According to PBEsol, ordered Sc$_{0.875}$Al$_{0.125}$N [R-3m, No. 166] has an elastic constant C33 of 454.1 GPa, an elastic constant C44 of 155.0 GPa and a Poisson's ratio (Hill average) of 0.204.
According to PBEsol, NiZnAl4 [I41/amd] has an elastic constant C33 of 169.9 GPa, an elastic constant C44 of 62.59 GPa, a Poisson's ratio (Hill average) of 0.272, a longitudinal speed of sound in a polycrystal of 6.507 km/s, a transverse speed of sound in a polycrystal of 3.644 km/s and an elastic Debye temperature of 479.9 K.
According to PBEsol, Zn$_{2}$Ag$_{2}$La [I4/mmm, No. 139] has an elastic constant C33 of 114.9 GPa, an elastic constant C44 of 40.16 GPa, a Poisson's ratio (Hill average) of 0.380, a longitudinal speed of sound in a polycrystal of 3.806 km/s, a transverse speed of sound in a polycrystal of 1.676 km/s and an elastic Debye temperature of 207.7 K.
At the HSE06 level, Ru$_{2}$CsP$_{2}$ [I4/mmm, No. 139] shows an elastic constant C33 of 58.34 GPa, an elastic constant C44 of 17.99 GPa, a Poisson's ratio (Hill average) of 0.246, a longitudinal speed of sound in a polycrystal of 4.285 km/s, a transverse speed of sound in a polycrystal of 2.487 km/s and an elastic Debye temperature of 289.8 K.
According to PBEsol, Fe2P-type Pt2Ge [P-62m] has an elastic constant C33 of 217.7 GPa, an elastic constant C44 of 79.74 GPa, a Poisson's ratio (Hill average) of 0.406, a longitudinal speed of sound in a polycrystal of 3.945 km/s, a transverse speed of sound in a polycrystal of 1.570 km/s and an elastic Debye temperature of 213.7 K.
At the r²SCAN level, Bi$_{2}$GaZr$_{6}$ [P-62m, No. 189] shows an elastic constant C33 of 142.9 GPa, an elastic constant C44 of 63.64 GPa, a Poisson's ratio (Hill average) of 0.281, a longitudinal speed of sound in a polycrystal of 4.654 km/s, a transverse speed of sound in a polycrystal of 2.567 km/s and an elastic Debye temperature of 300.1 K.
According to PBEsol, Al$_{2}$MgGeN$_{4}$ [I-42m, No. 121] has an elastic constant C33 of 233.4 GPa, an elastic constant C44 of 154.6 GPa, a Poisson's ratio (Hill average) of 0.268, a longitudinal speed of sound in a polycrystal of 8.965 km/s, a transverse speed of sound in a polycrystal of 5.048 km/s and an elastic Debye temperature of 749.6 K.
At the r²SCAN level, AlNi$_{3}$Nb$_{2}$ [P6$_{3}$/mmc, No. 194] shows an elastic constant C33 of 365.2 GPa, an elastic constant C44 of 79.54 GPa, a Poisson's ratio (Hill average) of 0.290, a longitudinal speed of sound in a polycrystal of 6.449 km/s, a transverse speed of sound in a polycrystal of 3.506 km/s and an elastic Debye temperature of 491.6 K.
According to PBEsol, AuRb$_{2}$Br$_{4}$ [P4/mmm, No. 123] has an elastic constant C33 of 18.85 GPa, an elastic constant C44 of 6.93 GPa, a highest zone-centre vibration of the computed cell of 185.4 cm⁻¹, a Poisson's ratio (Hill average) of 0.266, a longitudinal speed of sound in a polycrystal of 2.090 km/s and a transverse speed of sound in a polycrystal of 1.181 km/s.
According to PBEsol, InZnSc [P-62m, No. 189] has an elastic constant C33 of 93.97 GPa, an elastic constant C44 of 55.16 GPa, a Poisson's ratio (Hill average) of 0.279, a longitudinal speed of sound in a polycrystal of 4.549 km/s, a transverse speed of sound in a polycrystal of 2.519 km/s and an elastic Debye temperature of 312.2 K.
According to PBEsol, ordered ScSe$_{0.5}$S$_{0.5}$ [P6$_{3}$/mmc, No. 194] has an elastic constant C33 of 178.2 GPa, an elastic constant C44 of 89.37 GPa, a Poisson's ratio (Hill average) of 0.253, a longitudinal speed of sound in a polycrystal of 6.313 km/s, a transverse speed of sound in a polycrystal of 3.632 km/s and an elastic Debye temperature of 456.2 K.
At the PBEsol level, FeCaPN [P4/nmm, No. 129] shows an elastic constant C33 of 289.6 GPa, an elastic constant C44 of 86.10 GPa, a Poisson's ratio (Hill average) of 0.259, a longitudinal speed of sound in a polycrystal of 7.578 km/s, a transverse speed of sound in a polycrystal of 4.321 km/s and an elastic Debye temperature of 605.9 K.
According to PBEsol, Sc$_{4}$S [R-3m, No. 166] has an elastic constant C33 of 131.6 GPa, an elastic constant C44 of 23.76 GPa, a Poisson's ratio (Hill average) of 0.296, a longitudinal speed of sound in a polycrystal of 5.719 km/s, a transverse speed of sound in a polycrystal of 3.079 km/s and an elastic Debye temperature of 366.0 K.
According to PBEsol, In$_{3}$NiCa$_{3}$Ge$_{2}$ [P-62m, No. 189] has an elastic constant C33 of 98.30 GPa, an elastic constant C44 of 54.41 GPa, a Poisson's ratio (Hill average) of 0.221, a longitudinal speed of sound in a polycrystal of 4.553 km/s, a transverse speed of sound in a polycrystal of 2.724 km/s and an elastic Debye temperature of 321.4 K.
According to PBEsol, Ni$_{2}$MgP$_{2}$ [I4/mmm, No. 139] has an elastic constant C33 of 264.6 GPa, an elastic constant C44 of 40.74 GPa, a Poisson's ratio (Hill average) of 0.363, a longitudinal speed of sound in a polycrystal of 6.299 km/s, a transverse speed of sound in a polycrystal of 2.920 km/s and an elastic Debye temperature of 416.2 K.
At the PBEsol level, NiBaGe [P4/nmm, No. 129] shows an elastic constant C33 of 22.72 GPa, an elastic constant C44 of 7.47 GPa, a Poisson's ratio (Hill average) of 0.250, a longitudinal speed of sound in a polycrystal of 2.711 km/s, a transverse speed of sound in a polycrystal of 1.565 km/s and an elastic Debye temperature of 173.0 K.
According to PBEsol, Mo$_{4}$TaCN$_{4}$ [P3m1, No. 156] has an elastic constant C33 of 809.5 GPa, an elastic constant C44 of 171.4 GPa and a Poisson's ratio (Hill average) of 0.258.
According to PBEsol, V$_{2}$NAs [P6$_{3}$/mmc, No. 194] has an elastic constant C33 of 368.9 GPa, an elastic constant C44 of 124.6 GPa, a Poisson's ratio (Hill average) of 0.299, a longitudinal speed of sound in a polycrystal of 7.212 km/s, a transverse speed of sound in a polycrystal of 3.861 km/s and an elastic Debye temperature of 571.1 K.
According to PBEsol, Sn$_{4}$AuNi [P4/mmm, No. 123] has an elastic constant C33 of 134.5 GPa, an elastic constant C44 of 6.05 GPa and a Poisson's ratio (Hill average) of 0.414.
At the PBEsol level, NiPtF$_{2}$ [R-3m, No. 166] shows an elastic constant C33 of 5.75 GPa, an elastic constant C44 of -0.12 GPa and a largest spin moment on one atom of 1.618 μB.
According to PBEsol, Al$_{6}$CuRu$_{7}$ [P4/mmm, No. 123] has an elastic constant C33 of 326.7 GPa, an elastic constant C44 of 143.2 GPa and a Poisson's ratio (Hill average) of 0.285.
According to SG4, Cd$_{4}$RbP$_{2}$As [R-3m, No. 166] has an elastic constant C33 of 58.29 GPa, an elastic constant C44 of 19.92 GPa and a Poisson's ratio (Hill average) of 0.277.
According to HSE06, ordered Hf$_{0.5}$Zr$_{1.5}$Pd [P4mm, No. 99] has an elastic constant C33 of 158.7 GPa, an elastic constant C44 of 65.52 GPa, a Poisson's ratio (Hill average) of 0.313, a longitudinal speed of sound in a polycrystal of 4.730 km/s, a transverse speed of sound in a polycrystal of 2.467 km/s and an elastic Debye temperature of 303.4 K.
Experiment gives AlSb (F-43m) a Poisson's ratio of 0.268 (isotropic average of measured elastic constants), a longitudinal speed of sound of 4.85 km/s (298 K), a transverse speed of sound of 2.84 km/s and a Debye temperature of 292 K (referred to 0 K). According to PBEsol, AlSb [P6$_{3}$/mmc, No. 194] has an elastic constant C33 of 103.2 GPa, an elastic constant C44 of 22.26 GPa, a Poisson's ratio (Hill average) of 0.357, a longitudinal speed of sound in a polycrystal of 4.224 km/s, a transverse speed of sound in a polycrystal of 1.992 km/s and an elastic Debye temperature of 234.3 K.
At the PBEsol level, Hf5Fe4Cu [P4/mmm] shows an elastic constant C33 of 295.6 GPa, an elastic constant C44 of 64.11 GPa, a Poisson's ratio (Hill average) of 0.309, a longitudinal speed of sound in a polycrystal of 4.646 km/s, a transverse speed of sound in a polycrystal of 2.442 km/s and an elastic Debye temperature of 328.4 K.
At the PBEsol level, BeCs$_{4}$As$_{2}$ [R-3m, No. 166] shows an elastic constant C33 of 33.13 GPa, an elastic constant C44 of 4.66 GPa, a highest zone-centre vibration of the computed cell of 768.8 cm⁻¹, a Poisson's ratio (Hill average) of 0.303, a longitudinal speed of sound in a polycrystal of 2.397 km/s and a transverse speed of sound in a polycrystal of 1.275 km/s.
According to HSE06, Al$_{7}$Cu$_{2}$Co$_{5}$ [P4/mmm, No. 123] has an elastic constant C33 of 235.6 GPa, an elastic constant C44 of 139.6 GPa and a Poisson's ratio (Hill average) of 0.227.
At the PBEsol level, ZnAg$_{4}$Pd$_{5}$ [P4/mmm, No. 123] shows an elastic constant C33 of 183.8 GPa, an elastic constant C44 of 82.89 GPa, a Poisson's ratio (Hill average) of 0.363, a longitudinal speed of sound in a polycrystal of 4.423 km/s, a transverse speed of sound in a polycrystal of 2.050 km/s and an elastic Debye temperature of 277.8 K.
According to PBEsol, Pd$_{8}$Ir [I4/mmm, No. 139] has an elastic constant C33 of 280.4 GPa, an elastic constant C44 of 93.91 GPa, a Poisson's ratio (Hill average) of 0.359, a longitudinal speed of sound in a polycrystal of 4.852 km/s, a transverse speed of sound in a polycrystal of 2.272 km/s and an elastic Debye temperature of 312.6 K.
According to PBEsol, Ga$_{2}$Pt$_{2}$ScSr [P-3m1, No. 164] has an elastic constant C33 of 100.1 GPa, an elastic constant C44 of 21.14 GPa, a Poisson's ratio (Hill average) of 0.340, a longitudinal speed of sound in a polycrystal of 3.752 km/s, a transverse speed of sound in a polycrystal of 1.846 km/s and an elastic Debye temperature of 226.8 K.
According to PBEsol, Mg$_{2}$SrF$_{6}$ [P-31m, No. 162] has an elastic constant C33 of 88.25 GPa, an elastic constant C44 of 41.75 GPa, a Poisson's ratio (Hill average) of 0.303, a longitudinal speed of sound in a polycrystal of 5.808 km/s, a transverse speed of sound in a polycrystal of 3.084 km/s and an elastic Debye temperature of 429.3 K.
According to r²SCAN, NiHf$_{2}$Si$_{2}$ [P4/mbm, No. 127] has an elastic constant C33 of 275.5 GPa, an elastic constant C44 of 137.6 GPa, a Poisson's ratio (Hill average) of 0.249, a longitudinal speed of sound in a polycrystal of 5.500 km/s, a transverse speed of sound in a polycrystal of 3.180 km/s and an elastic Debye temperature of 421.3 K.